HgCdAsBr2 (space group P2_1/c) | hybrid DFT (HSE06) | computed Eg 2.0 eV
LuAgSn intermetallic (space group P-62m) | hybrid DFT (HSE06) | computed Eg 0.0 eV
SrFeF6 (space group C2/m) | r2SCAN+U | computed Eg 0.5 eV
sodium silver gold sulfide Na2AgAuS2 (space group C2/c) | DFT-PBEsol | computed Eg 2.0 eV
manganese chromium oxide MnCrO4 (space group P2_1/c) | r2SCAN+U | computed Eg 0.1 eV
cubic perovskite CsSrCl3 | DFT-PBE | computed Eg 5.0 eV
lead fluoride PbF2 (space group P4/nmm) | PBE0 | computed Eg 6.0 eV [lab value: PbF2 (Fm-3m): band gap 5.84 eV (298 K, reflectance)]
sodium nickel oxide NaNiO2 (space group Pmmn) | r2SCAN+rVV10 | computed Eg 0.9 eV
B3 MgS | r2SCANh | computed Eg 4.7 eV
thallium nickel fluoride Tl7Ni2F11 (space group I4/mmm) | r2SCAN+U | computed Eg 3.2 eV
cesium indium arsenide Cs2In3As (space group P6/mmm) | r2SCAN+rVV10 | computed Eg 0.0 eV
CsPF6 (space group R-3m) | hybrid DFT (HSE06) | computed Eg 10.0 eV
Li2SiTeO6 (space group C2) | hybrid DFT (HSE06) | computed Eg 5.3 eV
manganese iron carbide Mn2Fe8C (space group Pmma) | DFT (r2SCAN) | computed Eg 0.0 eV
N3S3Cl3 (space group R3m) | HSE06+D3 | computed Eg 4.2 eV
Cs2GaH4I (space group P21/m) | hybrid DFT (HSE06) | computed Eg 5.2 eV
SrCaOI2 (space group C2/m) | hybrid DFT (HSE06) | computed Eg 4.5 eV
NiSbS (space group P2_13) | hybrid DFT (HSE06) | computed Eg 0.0 eV [lab value: band gap 0 eV (metallic, no gap)]
cesium bismuth chloride CsBiCl6 (space group Fm-3m) | hybrid DFT (HSE06) | computed Eg 2.1 eV
iron nickel beryllium silicide Fe3NiBeSi3 (space group R3), no spin | DFT (r2SCAN) | computed Eg 0.0 eV
Hf2TiO6 (space group P21/c), no spin | hybrid DFT (HSE06) | computed Eg 4.3 eV
RbCdHfF7 (space group Cmcm) | hybrid DFT (HSE06) | computed Eg 7.4 eV
AgCeNSe (space group P4/nmm) | hybrid DFT (HSE06) | computed Eg 1.6 eV
sodium vanadium oxide NaV2O4 (space group P2_1/m) | hybrid DFT (HSE06) | computed Eg 1.2 eV